| Formula | Symmetry | System | Functional | Remark | net spin moment [μ_B/atom] | measured |
|---|---|---|---|---|---|---|
| CrCsO2 | Fd-3m | - | r2SCAN | - | 0.8 | - |
| Co3Pd | P-6m2 | - | mBEEF | - | 1.4 | - |
| AlGeMn2 | P4/mmm | - | r2SCAN | - | 1.1 | - |
| MgMn7S4Se4 | P3m1 | - | HSE06 | not the ground state | 2.2 | - |
| cobalt metagermanate | R32 | spins alternating (10-10) planes | PBEsol | - | 0.0 | - |
| CoNi4Sr | P-6m2 | on the lattice of SrPtNi4 | r2SCAN | - | 0.7 | - |
| Hg2U | P6/mmm | +2.4% biaxial strain in the (0001) plane | PBEsol+SOC | - | 1.0 | - |
| Ti2Mn2Pt2AlGe | P-4m2 | - | PBEsol | - | 0.1 | - |
| Fe13Ge3 | Pm-3m | +0.75% uniaxial strain along [110] | r2SCAN | - | 2.1 | - |
| MnGa2Se4 | I-4 | +1% uniaxial strain along [001] | WC | - | 0.7 | - |
| Co2Fe5Pd | I-4m2 | +0.5% biaxial strain in the (001) plane | r2SCAN | - | 2.2 | - |
| GeIr2Mn | Fm-3m | on the lattice of ZnIr2Ge | HSE06 | - | 1.3 | - |
| monostrontium ruthenate | I4/mcm | -1.2% biaxial strain in the (100) plane | PBEsol | - | 0.3 | SrRuO3 (Pnma): net moment 0.324 μB/atom (roughly, extrapolated to 0 K, by SQUID magnetometry, on a single crystal) |
| CCrNTi3 | Amm2 | on the lattice of Ti3MoCN | r2SCAN | - | 0.2 | - |
| Ba2PtNiSb2 | P-6m2 | - | LDA | - | 0.0 | - |
| Pd8Mn | I4/mmm | spins ferromagnetic | OFR2 | - | 0.6 | - |
| Co2Fe3Mn3Pt2 | P4mm | on the lattice of Mn3Fe3Co2Ni2 | BEEF-vdW | doubtful | 1.0 | - |
| AgCo | R-3m | - | HSE06 | doubtful: the run may have ended in a false, metastable or unconverged electronic or spin state | 1.0 | - |
| americium | I4/mmm | - | LDA | - | 0.0 | - |
| FeNiPdPt | I-4m2 | - | PBEsol | - | 1.1 | - |
| Ce2GeRh | P2_1/m | - | PBEsol | - | 0.1 | - |
| CrFe2Ni5 | I4/mmm | -2% biaxial strain in the (001) plane | SCAN+rVV10 | - | 1.3 | - |
| LaY2Co4Ga2 | C2/m | +2.25% uniaxial strain along [001] | GAM | - | 0.5 | - |
| Au5Cr3 | Cmmm | at 6 GPa | PBEsol | not the ground state | 1.5 | - |
| Fe2Pd3Ni3 | Pmmm | - | r2SCAN | - | 1.2 | - |
| Mn2MoN | P-6m2 | - | N12 | - | 0.1 | - |
| C6H8Cl6Cu2N4 | P-1 | - | HSE06+D3(BJ) | not the ground state | 0.1 | - |
| CoMgMnPt | P-43m | - | r2SCAN | - | 1.2 | - |
| FeTaTe2 | P3m1 | spins up-up-down | LDA | - | 0.1 | - |
| Cr2FeO8Sr | P-3m1 | +2% uniaxial strain along [11-20] | PBEsol | - | 0.3 | - |
| CdLa2MnO6 | R-3 | - | B3LYP | - | 0.3 | - |
| Pt3S4Se6V2 | P3m1 | - | r²SCAN-L | - | 0.2 | - |